| compound | space group | case | functional | remark | result | experimental value |
|---|---|---|---|---|---|---|
| hcp Ag | - | - | DFT-r2SCAN | - | density of states N(E) averaged over approximately E$_{F}$ ± 0.2 eV 0.274 states/eV per atom; average v$_{F}$ 13.94 10⁵ m/s | - |
| Cu$_{3}$Sn (100) surface | Pmmn, No. 59 | d$_{slab}$ = 6.5 Å | DFT (LDA) | - | density of states N(E) averaged over approximately E$_{F}$ ± 0.2 eV 0.434 states/eV per atom | - |
| PtGe2 | Pnnm | - | rSCAN | - | density of states N(E) averaged over approximately E$_{F}$ ± 0.2 eV 0.332 states/eV per atom | - |
| TaNbC$_{2}$ (10-10) surface | R-3m, No. 166 | d$_{slab}$ = 3.7 Å | DFT-PBE | - | density of states N(E) averaged over approximately E$_{F}$ ± 0.2 eV 0.496 states/eV per atom | - |
| MoTiC$_{2}$ | P-6m2, No. 187 | - | DFT-PBEsol | - | density of states N(E) averaged over approximately E$_{F}$ ± 0.2 eV 0.397 states/eV per atom; average v$_{F}$ 5.739 10⁵ m/s | - |
| Si2CGe | P3m1 | (11-20) surface, 3.4 Å film | DFT-PBEsol | - | density of states N(E) averaged over approximately E$_{F}$ ± 0.2 eV 0.104 states/eV per atom | - |
| CoNiGeSi | Pmc2$_{1}$, No. 26 | - | DFT-PBE | - | density of states N(E) averaged over approximately E$_{F}$ ± 0.2 eV 0.358 states/eV per atom | - |
| hcp Tc (0001) surface | P6$_{3}$/mmc, No. 194 | d$_{slab}$ = 17.6 Å | revPBE | - | density of states N(E) averaged over approximately E$_{F}$ ± 0.2 eV 0.841 states/eV per atom | - |
| Mn$_{2}$Sb (100) surface | P4/nmm, No. 129 | d$_{slab}$ = 5.8 Å | DFT-PBEsol | not the ground state | density of states N(E) averaged over approximately E$_{F}$ ± 0.2 eV 0.916 states/eV per atom; spin polarization near the Fermi level -13.65 %; largest local magnetic moment (spin contribution) 3.634 μB | - |
| beta-Co | - | - | vdW-DF-cx | - | density of states N(E) averaged over approximately E$_{F}$ ± 0.2 eV 1.153 states/eV per atom; average v$_{F}$ 3.717 10⁵ m/s; spin polarization near the Fermi level -71.83 %; largest local magnetic moment (spin contribution) 1.570 μB | Co (cubic close-packed (fcc), nanocrystalline, Fm-3m): ordered moment = 1.8 μB (film, 21.6 nm, for Co, 300 K, SQUID magnetometry) |
| ZnNiTe2 | P-3m1 | (10-10) surface, 3.7 Å film | DFT-r2SCAN | - | density of states N(E) averaged over approximately E$_{F}$ ± 0.2 eV 0.414 states/eV per atom | - |
| PdIn | - | (110) film, around 14 Å in thickness | DFT-PBEsol | - | density of states N(E) averaged over approximately E$_{F}$ ± 0.2 eV 0.416 states/eV per atom | - |